With HSE06, we obtain for anhydrite (CaSO4) (Cmcm, #63) (uniaxial strain ε = -1.6% along [100]) a theoretical band gap of 8.14 eV.
Calculations on BaIBr (Pnma) with r2SCANh yield a theoretical band gap of 4.57 eV. In the lab, it shows a band gap of 5.58 eV (measured exciton peak).
With HSE06, we obtain for LaPb2 (I41/amd) a theoretical band gap of 0.00 eV.
With M06-2X, we obtain for ZnMgO2 (P3m1, #156) (uniaxial strain ∥ [0001]: +4.5%, transverse dimensions constant) a theoretical band gap of 6.55 eV. Experimentally, Mg0.5Zn0.5O (alloy) has a band gap of 4.5 eV (film, metastable solid solution).
Calculations on AlSc2Y2N5 (Immm, #71) with HSE06 yield a theoretical band gap of 1.34 eV.
Calculations on Al2CuW (I4/mmm, #139) with PBEsol yield a theoretical band gap of 0.00 eV.
Calculations on CrRb2H5 (P4/mmm, #123) with HISS (remark: not the ground state) yield a theoretical band gap of 3.99 eV.
With SOGGA, we obtain for NbTaAsP (Pc, #7) ((010) in-plane biaxial strain of +1.5%, no out-of-plane cell relaxation) a theoretical band gap of 0.00 eV.
With revTPSS, we obtain for Al3Zn2Ag (P2/m, #10) a theoretical band gap of 0.00 eV.
With rev-vdW-DF2, we obtain for AlNbTiC (P-6m2, #187) a theoretical band gap of 0.00 eV.
With HSE06+D3(BJ), we obtain for Cd4Sb3AsBr4 (Cm, #8) a theoretical band gap of 0.89 eV.
With r2SCAN+SOC, we obtain for In2AlAg (Amm2, #38) a theoretical band gap of 0.00 eV.